Relaxed structures from a DFT study of 3C-SiC (F-43m) with In on 3.12% of the Si sites (1.5×10²¹ cm⁻³); periodic array of neutral dopants, at the undoped r2SCAN lattice

They can include metastable forms, forms that only their symmetry keeps from distorting, and reference structures, such as a clean host or a free molecule. Many lattices were held, and may come from another functional.

A doped cell (32 C, 1 In and 31 Si atoms, net moment 0.1 μB), relaxed in r2SCAN on the undoped crystal's lattice:
64
Lattice="8.7134 0 0 0 8.7134 0 0 0 8.7134" pbc="T T T"
In 0 0 0
Si 4.357 0 0
Si 2.202 2.202 0.012
Si 0 4.357 0
Si 4.357 4.357 0
Si 6.511 6.511 0.012
C 5.446 1.089 1.089
C 3.288 3.288 1.094
C 7.624 3.267 1.089
C 1.089 5.446 1.089
C 5.426 5.426 1.094
C 3.267 7.624 1.089
C 1.225 1.225 1.225
C 7.488 7.488 1.225
Si 2.202 0.012 2.202
Si 0.012 2.202 2.202
Si 4.359 2.18 2.18
Si 2.18 4.359 2.18
Si 6.533 4.354 2.18
Si 4.354 6.533 2.18
Si 8.702 6.511 2.202
Si 6.511 8.702 2.202
C 3.288 1.094 3.288
C 7.624 1.089 3.267
C 1.094 3.288 3.288
C 5.445 3.268 3.268
C 3.268 5.445 3.268
C 7.62 5.426 3.288
C 1.089 7.624 3.267
C 5.426 7.62 3.288
Si 0 0 4.357
Si 4.357 0 4.357
Si 2.18 2.18 4.359
Si 6.533 2.18 4.354
Si 0 4.357 4.357
Si 4.357 4.357 4.357
Si 2.18 6.533 4.354
Si 6.533 6.533 4.359
C 1.089 1.089 5.446
C 5.426 1.094 5.426
C 3.268 3.268 5.445
C 7.62 3.288 5.426
C 1.094 5.426 5.426
C 5.445 5.445 5.445
C 3.288 7.62 5.426
C 7.624 7.624 5.446
Si 6.511 0.012 6.511
Si 4.354 2.18 6.533
Si 8.702 2.202 6.511
Si 2.18 4.354 6.533
Si 6.533 4.359 6.533
Si 0.012 6.511 6.511
Si 4.359 6.533 6.533
Si 2.202 8.702 6.511
C 7.488 1.225 7.488
C 1.225 7.488 7.488
C 3.267 1.089 7.624
C 1.089 3.267 7.624
C 5.426 3.288 7.62
C 3.288 5.426 7.62
C 7.624 5.446 7.624
C 5.446 7.624 7.624
Si 6.511 2.202 8.702
Si 2.202 6.511 8.702
